Computed values

SrPbTi₂O₆ in Amm2 was studied in DFT (PBE), where its theoretical band gap equals 1.68 eV. Measurements on Pb0.5Sr0.5TiO3 (alloy) find an optical gap of 3.55 eV (film).
Within HSE06@PBE, hexagonal Na3Sb in P63/mmc (+1% uniaxial strain along [1-100]) is found to have a theoretical band gap of 1.02 eV. When Na3Sb (hexagonal, P63/mmc) is measured, the band gap is 1.1 eV (n-type photocathode).
ordered Hf₀.₅Ti₀.₅Ge in Pmma (-1.2% uniaxial strain along [001]) was studied in DFT (PBE) (remark: doubtful), where its E_strain equals 0.693 meV per atom and its axial stress under uniaxial loading (tensile positive) equals -0.999 GPa.
Within PET-OMAD-S (machine-learned potential), scheelite SrWO₄ (at 2 GPa) is found to have a softest optical mode frequency at q = 0 (negative if unstable) of 62.10 1/cm.
Cu5ClBr4 in I4/mmm was studied in r2SCAN meta-GGA (remark: doubtful: it includes the strain energy of another functional's geometry), where its ΔEf equals -0.30 eV/atom.
Within DFT (PBE), Zn₃Ge in I4/mmm is found to have a N(E) within ~0.2 eV of EF of 0.343 states/eV per atom and a mean Fermi speed of 12.44 10⁵ m/s.
Cu₉In₂Sn in P3̄m1 was studied in RPBE, where its N(E) within ~0.4 eV of EF equals 0.279 states/eV per atom.
Within DFT (PBEsol), TiNbGe₂Si₂ in C2 is found to have a shortest Ti–neighbor distance in the first coordination shell of 2.597 Å and a longest Ti bond length in the first coordination shell of 3.285 Å.
Within MACE-MPA-0 (machine-learned potential), La₆AgIn in P6̄m2 (remark: without LO-TO splitting) is found to have a top zone-centre optical mode of 130 1/cm.
Within PBE0@PBE, Si₂CN₄ in Aea2 is found to have a theoretical band gap of 6.48 eV.
WSe₃ in P4̄2₁m was studied in HSE06 hybrid DFT, where its theoretical Eg^dir equals 1.014 eV.
KScHf₂O₆ in P4/mmm was studied in SevenNet-0 (machine-learned potential), where its softest optical mode frequency at q = 0 (negative if unstable) equals -264.4 1/cm.
Within HSE06 hybrid DFT, t-ZrO₂ (at 3 GPa) is found to have a theoretical band gap of 5.70 eV. As measured, ZrO2 (tetragonal, P42/nmc) at ambient pressure has a band gap of 5.8 eV.
anatase TiO2 in I41/amd (+2% biaxial strain in the (001) plane) was studied in PBEsol+D3(BJ), where its volume per atom equals 11.3 Å³ per atom. Measurements on unstrained TiO2 (I41/amd) find a volume of 12.01 Å³/atom (diffraction).
InB4AsSb4 in R3m was studied in DFT (PBE), where its density ρ equals 5.732 g/cc, its average distance from each atom to its closest neighbor equals 2.296 Å, its unit cell dimension a equals 3.588 Å, its c lattice constant equals 56.12 Å and its mean bond length between the B site and its 4 nearest neighbours equals 2.226 Å.
Within optB86b-vdW, a 2D sheet of TiSnF₈ (-1% biaxial strain in its plane) is found to have a theoretical band gap of 3.93 eV.